{"formula": "ZnGeAs2", "sg": "R3m", "xc": "DFT-PBEsol", "remark": "doubtful: it includes the strain energy of another functional's geometry", "energy relative to the I-42d structure [meV/atom]": 59.32}
{"formula": "antiperovskite Ca3NBi", "sg": "Pm-3m", "xc": "DFT (LDA)", "theoretical smallest direct gap [eV]": 0.210}
{"formula": "YSc2InN4", "sg": "I4/mmm", "xc": "DFT-PBE", "remark": "doubtful", "static dielectric constant": 162.3}
{"formula": "W3MoS8", "sg": "Pmm2", "case": "-1% biaxial strain in the (010) plane", "xc": "HSE06@PBE", "theoretical band gap [eV]": 1.34, "expt.": "Mo0.25W0.75S2 (alloy, P63/mmc): optical gap = 1.9 eV (1 layer, reflectance contrast at room temperature)"}
{"formula": "KLaSn2O6", "sg": "I-42m", "xc": "DFT-r2SCAN", "electron effective mass [m_e]": 0.33}
{"formula": "rocksalt zinc oxide", "sg": "Fm-3m", "xc": "DFT-r2SCAN", "elastic Debye temperature [K]": 499.6, "expt.": "ZnO (P63mc): Debye temperature = 440 K (calorimetric, adiabatic calorimetry below 20 K)"}
{"formula": "VTaCSi", "sg": "R3m", "xc": "DFT-PBEsol", "density of states within about 0.2 eV of the Fermi level [states/eV per atom]": 0.901, "mean Fermi velocity [10⁵ m/s]": 3.487}
{"formula": "NbMoS2Se2", "sg": "P3m1", "xc": "PBE+D3(BJ)", "density of states within about 0.2 eV of the Fermi level [states/eV per atom]": 0.471}
{"formula": "Ga2AlAs3", "sg": "P3m1", "case": "(0001) plane strained biaxially by +1.6%", "xc": "PET-OMAD-S+D3(BJ) (machine-learned potential)", "lowest optical phonon at the zone centre (negative if imaginary) [cm⁻¹]": 52.05}
{"formula": "Pb3ZrTi2O9", "sg": "Cmm2", "case": "shear strain of +6.75% between the [010] and [100] directions", "xc": "PBE+U", "remark": "doubtful", "hole mass (harmonic mean over directions) [m_e]": 0.632}
{"formula": "LiZnPSe4", "sg": "I-4", "xc": "PET-MAD-S 1.6 (machine-learned potential)", "lowest optical phonon at the zone centre (negative if imaginary) [cm⁻¹]": 57.61}
{"formula": "Ga2SeS", "case": "two-dimensional (2D) nanosheet", "xc": "PBE+D3", "remark": "doubtful", "electron affinity [eV]": 3.99}
{"formula": "SnWO5", "sg": "Pmc21", "xc": "DFT-PBEsol", "remark": "doubtful", "hole mass (harmonic mean over directions) [m_e]": 3.574}
{"formula": "hcp copper", "sg": "P63/mmc", "xc": "DFT-PBE", "longitudinal speed of sound in a polycrystal [km/s]": 4.820, "transverse speed of sound in a polycrystal [km/s]": 2.374, "elastic Debye temperature [K]": 346.6, "expt.": "Cu (Fm-3m): longitudinal speed of sound = 5.01 km/s (approximate), transverse speed of sound = 2260 m/s, or 2.26 km/s (mean value), Debye temperature = 320 K (calorimetric)"}
{"formula": "TaCoAl", "sg": "Cmmm", "case": "at 4.5 GPa", "xc": "DFT (LDA)", "density of states within about 0.2 eV of the Fermi level [states/eV per atom]": 0.768}
{"formula": "Hf2ZrS4Se2", "case": "two-dimensional (2D) nanosheet, uniaxial strain of +3.2% parallel to the shortest primitive vector, no Poisson relaxation", "xc": "HSE06@PBE", "electron affinity [eV]": 4.59}
{"formula": "KLaMn2O6", "sg": "P4/mmm", "case": "NSP calculation", "xc": "DFT-PBEsol", "volume [Å³/atom]": 10.6}
{"formula": "FePtNi", "sg": "P3m1", "case": "(0001) plane strained biaxially by +3%", "xc": "DFT-PBEsol", "lattice constant a [Å]": 2.720, "lattice constant c [Å]": 6.115, "density [g/cm³]": 13.13, "mean distance to the nearest neighbour [Å]": 2.500, "shortest distance from Pt to its first shell of neighbours [Å]": 2.632, "longest distance from Pt to its first shell of neighbours [Å]": 2.720}
{"formula": "zinc", "sg": "P6/mmm", "xc": "DFT-PBE", "density of states within about 0.2 eV of the Fermi level [states/eV per atom]": 0.308, "mean Fermi velocity [10⁵ m/s]": 12.59}
{"formula": "GaSbP6", "sg": "R3m", "case": "(0001) plane strained biaxially by -1%", "xc": "PET-OMAD-S (machine-learned potential)", "volume [Å³/atom]": 18.7}
{"formula": "CrWHfN3", "sg": "P3m1", "xc": "DFT-PBE", "remark": "not the ground state; doubtful: the run may have ended in a false, metastable or unconverged electronic or spin state", "density of states within about 0.4 eV of the Fermi level [states/eV per atom]": 0.785, "largest spin moment on one atom [μB]": 0.063}
{"formula": "MgLaTl", "sg": "P-62m", "case": "+0.8% uniaxial strain along [11-20]", "xc": "DFT-PBEsol", "volume [Å³/atom]": 27.7, "expt.": "unstrained MgLaTl (P-62m): volume = 28.07 Å³/atom (diffraction)"}
{"formula": "BaTiO2S", "sg": "Pm", "xc": "DFT (LDA)", "theoretical smallest direct gap [eV]": 1.605}
{"formula": "2H-silver", "case": "(0001) plane strained biaxially by +0.75%", "xc": "PET-OMat-S (machine-learned potential)", "volume [Å³/atom]": 18.0, "expt.": "unstrained Ag (P63/mmc): volume = 17.81 Å³/atom (diffraction)"}
{"formula": "Fe2SSe", "case": "two-dimensional (2D) nanosheet", "xc": "DFT-PBEsol", "lattice constant a [Å]": 3.615, "lattice constant b [Å]": 7.176, "mean distance to the nearest neighbour [Å]": 2.175, "height between the outermost atoms [Å]": 2.795, "longest distance from Fe to its first shell of neighbours [Å]": 2.571}
{"formula": "AlLuO3", "sg": "P-3m1", "xc": "DFT-PBE", "formation energy [eV/atom]": -2.95}
{"formula": "Fe5Ni", "sg": "Cmmm", "xc": "DFT-PBE", "theoretical band gap [eV]": 0.00}
{"formula": "W2MoN3", "sg": "P3m1", "xc": "DFT-PBE", "lattice constant a [Å]": 2.932, "lattice constant c [Å]": 19.16, "density [g/cm³]": 11.77, "mean distance to the nearest neighbour [Å]": 1.997}
{"formula": "Ge2CO2", "sg": "I-4m2", "case": "(001) plane strained biaxially by -2%", "xc": "DFT (LDA)", "theoretical band gap [eV]": 1.84}
{"formula": "Pb2InAsO6", "sg": "P4/mmm", "xc": "DFT-PBE", "density of states within about 0.2 eV of the Fermi level [states/eV per atom]": 0.043}
{"formula": "Zn2InAl3O8", "sg": "Cm", "case": "(010) plane strained biaxially by -3%", "xc": "DFT-PBE", "remark": "doubtful", "hole mass (harmonic mean over directions) [m_e]": 1.884}
{"formula": "GaAlP2", "sg": "P-4m2", "xc": "DFT-r2SCAN", "formation energy [eV/atom]": -0.63}